Simulation summary

Measurements on MgBr2 (P-3m1) find a cohesive energy of 3.222 eV per atom. According to RPA, MgBr<sub>2</sub> (P-3m1, trigonal) (structure relaxed with r2SCAN+rVV10) has a cohesive energy of 3.02 eV per atom. According to HSEsol, Sr(OH)<sub>2</sub> (Pnma, orthorhombic) has a volume of 11.2 Å³ per atom. At the r2SCAN+D3 level, AuIn<sub>2</sub> (Fm-3m, cubic) shows an elastic constant C33 of 101 GPa, an elastic constant C44 of 26.3 GPa and an elastic constant C66 of 26.3 GPa. In experiments on ErVO4 (I41/amd), the C11 is 256.6 GPa (Brillouin scattering), the C12 is 53 GPa (Brillouin scattering) and the C13 is 79 GPa (Brillouin scattering). At the GGA-PBE level, zircon-type ErVO<sub>4</sub> shows an isotropic shear modulus of 51.9 GPa, an isotropic Young's modulus of 138 GPa, an isotropic Poisson's ratio of 0.328, an elastic constant C11 of 239 GPa, an elastic constant C12 of 48.2 GPa and an elastic constant C13 of 85.4 GPa. According to r2SCANh, LiYbW<sub>2</sub>O<sub>8</sub> (P2/c, monoclinic) has a magnetic moment of 0.08 μB per atom. Experiment gives ZnAs (Pbca) a volume of 19.49 Å³/atom (300 K, diffraction). At the revPBE+D3 level, ZnAs (Pbca, orthorhombic) shows a volume of 18.7 Å³ per atom. In experiments on MoO2 (P21/c), the formation enthalpy is -588.9 kJ/mol (298 K). According to GGA-PBEsol, monoclinic MoO2 (P21/c) has a formation energy of -2.03 eV per atom. When CuS (hexagonal covellite, P63/mmc) is measured, the highest zone-centre phonon is 474.6 cm⁻¹ (powder, nanostructure, Raman spectroscopy). At the SCAN level, covellite CuS (P6<sub>3</sub>/mmc, hexagonal) (remark: without LO-TO splitting) shows a highest zone-center phonon of 446 cm⁻¹. According to HSE06 with spin-orbit coupling, LaSbS2Br2 (P21/c) (on the r2SCAN+rVV10 structure) has a computed band gap of 2.92 eV. Measurements on LiB3O5 (Pna21) find a band gap of 7.75 eV (298 K, direct). At the r2SCAN0 level, LBO (LiB<sub>3</sub>O<sub>5</sub>) (Pna2<sub>1</sub>, orthorhombic) shows a computed band gap of 9.57 eV. In the lab, Tl2SnS3 (C2/m) shows a band gap of 1.44 eV (indirect). According to AM05, Tl<sub>2</sub>SnS<sub>3</sub> (C2/m, monoclinic) has a computed band gap of 0.88 eV. According to r²SCAN, Cd<sub>4</sub>As<sub>2</sub>I<sub>3</sub> (Pa-3, cubic) has a computed least direct gap of 1.77 eV. At the RPBE level, ZrSiS (P4/nmm, tetragonal) shows an elastic constant C33 of 156 GPa, an elastic constant C44 of 80.7 GPa and an elastic constant C66 of 117 GPa. Experimentally, Cs (Im-3m) has a volume of 110.45 Å³/atom (5 K, diffraction). At the revPBE level, fcc Cs shows a volume of 129.7 Å³ per atom. Experimentally, Co2B (I4/mcm) has a saturation moment per atom of 0.507 μB (printed per 3d atom). According to r²SCAN, Co<sub>2</sub>B (I4/mcm, tetragonal) has a magnetic moment of 0.89 μB per atom. According to r²SCAN, KEuPSe<sub>4</sub> (P2<sub>1</sub>/m, monoclinic) has a magnetic moment of 1.00 μB per atom. According to HSE, LiMnPO<sub>4</sub> (Pnma, orthorhombic) (remark: in its own antiferromagnetic order) has a magnetic moment of 0.00 μB per atom. Experiment gives YB6 (Pm-3m) a Young's modulus of 383 GPa. At the r2SCAN+rVV10 level, YB<sub>6</sub> (Pm-3m, cubic) shows an isotropic shear modulus of 86.8 GPa, an isotropic Young's modulus of 224 GPa, an isotropic Poisson's ratio of 0.294, an elastic constant C11 of 486 GPa, an elastic constant C12 of 29.0 GPa and an elastic constant C13 of 29.0 GPa. In experiments on B6O (R-3m), the shear modulus is 204 GPa and the Young's modulus is 484 GPa (polycrystal, 99% dense, pulse-echo ultrasound). According to PBE+D3, B6O (R-3m) has an isotropic shear modulus of 211 GPa, an isotropic Young's modulus of 487 GPa, an isotropic Poisson's ratio of 0.152, an elastic constant C11 of 597 GPa, an elastic constant C12 of 129 GPa and an elastic constant C13 of 51.5 GPa. As measured, BaMn2P2 (I4/mmm) has a = 4.038, c = 13.065 Å (ThCr2Si2-type tetragonal, 300 K, powder XRD). According to vdW-DF-cx, BaMn2P2 (I4/mmm) has a lattice constant a of 3.754 Å and a lattice constant c of 12.668 Å. Experimentally, Tl2O (R-3m) has a formation enthalpy of -175 kJ/mol, or -0.605 eV/atom (298 K). At the MS2 level, Tl<sub>2</sub>O (R-3m, rhombohedral) shows a formation energy of -0.52 eV per atom. In experiments on ScNi (Pm-3m), the formation enthalpy is -89.3 kJ/mol (give or take 0.024, by direct synthesis calorimetry). At the DFT-LDA level, ScNi (Pm-3m, cubic) shows a formation energy of -0.53 eV per atom. According to optB86b-vdW, ilmenite FeTiO<sub>3</sub> has a magnetic moment of 0.80 μB per atom. Experiment gives Ag2In2GeSe6 (Cc) an optical gap of 1.59 eV (single crystal, 200 K). According to G0W0 and the Wannier-Mott model, for the lowest exciton, which may be dark or indirect, Ag<sub>2</sub>In<sub>2</sub>GeSe<sub>6</sub> (Cc, monoclinic) (structure relaxed with r2SCAN+rVV10) (remark: with the binding by the Wannier–Mott model) has a computed optical gap of 1.46 eV. According to BLYP, Cs2CuCl4 (Pnma) has a spin moment of Cu of 0.51 μB. As measured, Ba2YInTe5 (Cmc21) has a = 4.514, b = 20.087, c = 14.093 Å (153 K, X-ray diffraction, on the paper's own axes). According to r²SCAN, Ba<sub>2</sub>YInTe<sub>5</sub> (Cmc2<sub>1</sub>, orthorhombic) has a lattice constant a of 4.568 Å, a lattice constant b of 20.480 Å and a lattice constant c of 14.323 Å. At the B3LYP level, alpha-Ag<sub>3</sub>VO<sub>4</sub> (r2SCAN-optimized structure) shows a computed band gap of 2.46 eV. Experimentally, Mg2Pb (Fm-3m) has a shear modulus of 28.4 GPa (Voigt average from measured stiffnesses), a Young's modulus of 68.2 GPa, a Poisson's ratio of 0.21, a C11 of 71.7 GPa and a C12 of 22.1 GPa. According to PBE+D3, Mg<sub>2</sub>Pb (Fm-3m, cubic) has an isotropic shear modulus of 25.7 GPa, an isotropic Young's modulus of 63.6 GPa, an isotropic Poisson's ratio of 0.235, an elastic constant C11 of 68.2 GPa, an elastic constant C12 of 26.0 GPa and an elastic constant C13 of 26.0 GPa. When Cu2CdGeS4 (Pmn21) is measured, a = 7.702, b = 6.549, c = 6.293 Å (orthorhombic wurtzite-like, diffraction, on the paper's own axes). At the vdW-DF3-opt2 level, wurtzite-stannite Cu<sub>2</sub>CdGeS<sub>4</sub> shows a lattice constant a of 7.708 Å, a lattice constant b of 6.549 Å and a lattice constant c of 6.309 Å. In the lab, LiAlSi2O6 (C2/c) shows a formation enthalpy of -730.1 kcal/mol (α spodumene, 298 K). At the optB86b-vdW level, LiAlSi2O6 (C2/c) shows a formation energy of -2.93 eV per atom. Experiment gives LiNbO3 (R3c) a shear modulus of 66.86 GPa (trigonal, single crystal, 298 K, Hill average of single-crystal constants, adiabatic, ultrasonic pulse), a Young's modulus of 170 GPa, a Poisson's ratio of 0.25, a C11 of 203 GPa (trigonal, 298 K), a C12 of 55 GPa (single crystal, 298 K) and a C13 of 75 GPa (trigonal, single crystal, 293 K, ultrasonic). At the GGA-PBEsol level, ferroelectric LiNbO<sub>3</sub> (R3c, rhombohedral) shows an isotropic shear modulus of 65.1 GPa, an isotropic Young's modulus of 164 GPa, an isotropic Poisson's ratio of 0.259, an elastic constant C11 of 198 GPa, an elastic constant C12 of 60.3 GPa and an elastic constant C13 of 68.9 GPa. When Fe2GeO4 (Fd-3m) is measured, the volume is 10.63 Å³/atom (diffraction). At the rVV10 level, brunogeierite (Fe<sub>2</sub>GeO<sub>4</sub>) shows a volume of 10.9 Å³ per atom.